Calculated properties

CaSc2O4 [#62], +5.4% shear strain between [100] and [010] by EV93 → calculated E_g 3.75 eV
AuGaCl4 [#2] by HSEsol → calculated E_g 3.83 eV
Tl2Cu2TiSe4 [C2/m] by DFT-HSE06 (remark: doubtful) → calculated E_g 0.39 eV
MgSc2Se4 [#111] by TPSSh → calculated E_g 2.95 eV; vs lab value: MgSc2Se4 (Fd-3m): band gap 2.3 eV (powder, optical absorption)
KNaLiNiO2 [#119] by PBEsol+SOC → calculated E_g 0.00 eV
Sc2SeTe2 [#160], +1.2% biaxial strain in the (0001) plane by rev-vdW-DF2 → calculated E_g 0.36 eV
InGa5P2Sb4 [P3m1], at 1 GPa by WC → calculated E_g 0.00 eV
MgAu2Ga [#194], +0.5% biaxial strain in the (11-20) plane by DFT-PBEsol → calculated E_g 0.00 eV
In4Al2N3Sb3 [P3m1], at 1 GPa by rev-vdW-DF2 → calculated E_g 0.00 eV
LaClAt2 [#160], +3% biaxial strain in the (0001) plane by N12-SX → calculated E_g 2.74 eV
Ag3TlZrS4 [#215], +0.5% biaxial strain in the (001) plane by optB88-vdW → calculated E_g 1.92 eV
Co5Ni2 [#139], at 2 GPa by DFT-PBEsol → calculated E_g 0.00 eV
Mo4Co2NiAg [Pmm2] by DFT-HSE06 → calculated E_g 0.00 eV
Sb2Te3 [#109] by DFT-PBEsol → calculated E_g 0.00 eV; vs lab value: Sb2Te3 (rhombohedral, R-3m): band gap 0.3 eV
HfSn2S6, sheet, +4.8% biaxial strain in its plane by SCAN → calculated E_g 1.24 eV
Ta2NiAs [P21/m], +2% biaxial strain in the (100) plane by PBEsol+DMFT → calculated E_g 0.00 eV